According to PET-OMat-S (machine-learned potential), ordered ZnS<sub>0.5</sub>Te<sub>0.5</sub> (R3m) (remark: without LO-TO splitting) has a top zone-centre optical mode of 307 1/cm.
At the r²SCAN+D4 level, Cd<sub>2</sub>Mg<sub>2</sub>S<sub>3</sub>Se (Pmm2) (at p = 3 GPa) (remark: without LO-TO splitting) shows a top zone-centre optical mode of 393 1/cm.
At the DFT (r2SCAN) level, GeTe<sub>2</sub> (Fdd2) (+3% isotropic strain within the (001) plane) (remark: without LO-TO splitting) shows a top zone-centre optical mode of 253 1/cm.
At the SevenNet-l3i5 (machine-learned potential) level, InGa2AlSb4 (P-42m) (remark: without LO-TO splitting) shows a top zone-centre optical mode of 263 1/cm.
According to PET-OMAD-S (machine-learned potential), Ti<sub>3</sub>Cu<sub>2</sub> (I4/mmm) (at p = 8 GPa) (remark: without LO-TO splitting) has a top zone-centre optical mode of 311 1/cm.
At the hybrid DFT (HSE06) level, KLi<sub>2</sub>F<sub>3</sub> (Immm) (remark: without LO-TO splitting) shows a top zone-centre optical mode of 472 1/cm.
As measured, unstrained CoSi (B20 cubic, P213) has a highest zone-centre phonon of 423.4 cm⁻¹ (single crystal, 40 K, inelastic neutron scattering). At the DFT (r2SCAN) level, CoSi (Pnma) (biaxially strained by +2.4% in the (001) plane, cell otherwise fixed) (remark: without LO-TO splitting) shows a top zone-centre optical mode of 423 1/cm.
According to SevenNet-l3i5 (machine-learned potential), Ti2Sn2Te3SSe4 (P1) (remark: without LO-TO splitting) has a top zone-centre optical mode of 394 1/cm.
According to SevenNet-0 (machine-learned potential), Mg<sub>2</sub>ZrCu (P4/mmm) (remark: doubtful: it relaxed to a cell whose proportions differ from the given one's by over 8%; without LO-TO splitting) has a top zone-centre optical mode of 265 1/cm.
According to hybrid DFT (HSE06), WZnAl<sub>2</sub> (I-4m2) (+2% isotropic strain within the (001) plane) (remark: without LO-TO splitting) has a top zone-centre optical mode of 329 1/cm.
According to PET-OMat-S (machine-learned potential), CoMo (Pm-3m) (remark: not the ground state; without LO-TO splitting) has a top zone-centre optical mode of 111 1/cm.
According to DFT (r2SCAN), BaSeBr (Immm) (uniaxially strained by -4.5% along [010]) (remark: without LO-TO splitting) has a top zone-centre optical mode of 271 1/cm.